* WAg (Cmmm): LAK theoretical E_gap 0.00 eV
* brucite-type CdH2O2: HSE06@PBE theoretical E_gap 3.30 eV; vs measured: CdH2O2 (P-3m1): band gap = 4.45 eV (nanostructure, 40 nm, optical absorption)
* CaMgFeH6 (F-43m): GW (G₀W₀@PBE) theoretical E_gap 2.65 eV
* KNaAl2Te4 (I422), -3% uniaxial strain along [001]: r2SCAN meta-GGA theoretical E_gap 2.01 eV
* CrPtTe4 (P2/m): HSE06 hybrid DFT theoretical E_gap 0.00 eV
* Ca2SrP2O8 (R-3m): HSE06 hybrid DFT theoretical E_gap 7.49 eV
* CoNi2Pd (P3m1), in the CoNi2Cu lattice: DFT-LDA theoretical E_gap 0.00 eV
* lead(II) selenide (PbSe) (Cmcm), in the PbS lattice: HSE06@PBE theoretical E_gap 0.87 eV; vs measured: unstrained PbSe (cubic, Fm-3m): band gap = 0.28 eV
* germanium monoselenide (GeSe), free-standing 2D crystal, isotropic in-plane strain of -0.5%: PBE+D3 theoretical E_gap 2.35 eV
* AgInBi2 (Immm): DFT (PBEsol) theoretical E_gap 0.00 eV
* Pb2GaSbO6 (P4/mmm): DFT (PBE) theoretical E_gap 0.69 eV
* Cd4Zn2Se3Te3 (Cm): DFT (PBE) theoretical E_gap 0.46 eV